Simulation summary

## monoclinic Mg$_{2}$CdIn$_{2}$SiO$_{8}$ (Cm), +1.6% biaxial strain parallel to (001)
PET-OMAD-S (machine-learned potential) results
energy relative to the unstrained cell: 4.003 meV/atom
mean in-plane stress, positive in tension: 3.358 GPa

## tetragonal SnBi$_{2}$Te$_{4}$ (I$\bar{4}$m2)
DFT (PBE) results
energy of formation: -0.1 eV/atom
experimental value: SnBi2Te4 (R-3m): formation enthalpy = -170.5 kJ/mol (298 K, EMF)

## rhombohedral ZrTaC$_{2}$ (R$\bar{3}$m)
DFT-LDA results
volume: 12 Å³/atom

## alpha-cristobalite silicon dioxide
non-SCC DFTB (tight binding) results
volume: 14 Å³/atom
experimental value: volume = 14.27 Å³/atom (diffraction)

## Pt6Ge2Si (P-6), -1.6% biaxial strain in the (11-20) plane
MACE-MPA-0 (machine-learned potential) results
volume: 15 Å³/atom

## monoclinic FeNi$_{3}$B$_{4}$ (Pm)
DFT (PBEsol) results
density of states at the Fermi level: 0.427 states/eV per atom
spin polarisation near the Fermi level: -8.52 %
largest spin moment on one atom: 0.583 μB

## orthorhombic TaNbO$_{5}$ (Pmm2)
PBE0@PBE results
calculated smallest direct gap: 5.220 eV

## cubic mercurous oxide (Hg$_{2}$O) (Pn$\bar{3}$m)
MACE-MPA-0 (machine-learned potential) results
remark: without LO-TO splitting
top optical phonon: 259 cm-1

## tetragonal TiNbN$_{2}$ (P4/mmm)
DFT (PBEsol) results
volume: 10 Å³/atom

## tetragonal TaNiIn$_{2}$ (I4/mmm)
r2SCAN meta-GGA results
density of states within about 0.2 eV of the Fermi level: 1.225 states/eV per atom
mean Fermi velocity: 2.177 10⁵ m/s

## tetragonal HfZrN$_{2}$ (P4/mmm), under 9 GPa
SevenNet-0 (machine-learned potential) results
volume: 12 Å³/atom

## rhombohedral ScLuO$_{3}$ (R$\bar{3}$c)
DFT (PBE) results
hole mass (harmonic mean over directions): 0.770 m_e

## trigonal Ge$_{3}$Sn$_{2}$C$_{3}$ (P3m1)
LAK results
density of states within about 0.2 eV of the Fermi level: 0.275 states/eV per atom

## Li8ZrO6 (R-3)
SevenNet-l3i5+D3(BJ) (machine-learned potential) results
volume: 9 Å³/atom

## delta-molybdenum mononitride (P6$_{3}$mc), +2.25% biaxial strain parallel to (0001)
SevenNet-l3i5 (machine-learned potential) results
energy relative to the unstrained cell: 12.68 meV/atom
mean in-plane stress, positive in tension: 8.506 GPa

## trigonal Mg$_{2}$HgS$_{3}$ (P3m1)
MACE-MPA-0 (machine-learned potential) results
lowest optical phonon at the zone centre (negative if imaginary): 22.94 cm⁻¹

## Ca2OF2 (Cmmm)
TPSS results
calculated smallest direct gap: 3.660 eV

## rhombohedral GeSiCSn (R3m)
r2SCAN+rVV10 results
lattice constant a: 3.082 Å
lattice constant c: 25.39 Å
density: 5.520 g/cm³
mean distance to the nearest neighbour: 2.129 Å

## orthorhombic Mn$_{2}$RuCo (Pmmm)
DFT (PBE) results
remark: doubtful: it includes the strain energy of another functional's geometry
energy of formation: 0.2 eV/atom

## tetragonal FeCo$_{6}$Pt$_{7}$ (P4/mmm)
MACE-MPA-0 (machine-learned potential) results
bulk modulus: 233 GPa

## orthorhombic HfTiGe$_{2}$ (Pmma), +3.6% biaxial strain parallel to (001)
MACE-MPA-0 (machine-learned potential) results
volume: 18 Å³/atom

## GeBi2Se2Te2, sheet
HSE06 hybrid DFT results
remark: doubtful: the step to a band edge, which was taken from another method's bands, may not hold here
calculated smallest direct gap: 0.625 eV

## trigonal Cu$_{2}$GaAlO$_{4}$ (P$\bar{3}$m1)
revPBE results
energy of formation: -1.5 eV/atom

## orthorhombic SnGeSeTe (Pmm2), +0.75% biaxial strain parallel to (001)
DFT (PBEsol) results
remark: without LO-TO splitting
top optical phonon: 156 cm-1

## monoclinic PdNi$_{3}$Ge$_{2}$Si$_{2}$ (Pm)
MACE-MPA-0 (machine-learned potential) results
volume: 14 Å³/atom

## FeGaO2Br2, sheet, on the lattice of FeGaO2Cl2
PBE+U results
remark: doubtful
ionization energy: 6.5 eV

## tetragonal Pb$_{2}$SnNbO$_{6}$ (P4/mmm), under 5 GPa
DFT-LDA results
volume: 13 Å³/atom

## Cu3Al5 (Pm), -3.6% biaxial strain in the (001) plane
DFT (PBE) results
longest distance from Al to its first shell of neighbours: 3.171 Å
strain normal to the (001) plane: 5.213 %

## tetragonal PbSiGe$_{2}$ (P$\bar{4}$m2), -0.5% biaxial strain parallel to (001)
rev-vdW-DF2 results
density of states within about 0.2 eV of the Fermi level: 0.124 states/eV per atom
energy relative to the unstrained cell: 0.365 meV/atom
mean in-plane stress, positive in tension: -0.419 GPa

## rhombohedral magnesium iodide (MgI$_{2}$) (R$\bar{3}$m), +1.5% biaxial strain parallel to (0001)
PBE+D3(BJ) results
calculated band gap: 3.2 eV

## hexagonal ZrMoS$_{4}$ (P$\bar{6}$m2)
GFN1-xTB (tight binding) results
remark: doubtful: it relaxed to a cell whose proportions differ from the given one's by over 8%
volume: 19 Å³/atom

## tetragonal BaSrTiHfO$_{6}$ (I$\bar{4}$), +2% biaxial strain parallel to (110)
PET-MAD-S 1.6 (machine-learned potential) results
energy relative to the unstrained cell: 10.46 meV/atom
mean in-plane stress, positive in tension: 5.800 GPa